Calculated properties

perovskite potassium cobalt fluoride [No. 221] / DFT (PBE) / formation energy from the elements: -2.20 eV atom⁻¹
rock-salt sodium chloride / RPBE / cell volume per atom: 24.9 A^3/atom; vs expt.: volume = 22.43 Å³/atom (298 K, diffraction)
BaEu$_{2}$ZnO$_{5}$ [No. 62] / DFT (LDA) / lattice constant a: 12.285 angstrom / unit cell dimension b: 5.673 angstrom / unit cell dimension c: 7.057 angstrom; vs expt.: a = 12.536, b = 5.791, c = 7.179 Å (diffraction, on the paper's own axes)
rhodochrosite (manganese carbonate) / PBE0 / local spin moment on Mn: 4.32 μB; vs expt.: ordered moment = 5 μB (calcite, for Mn)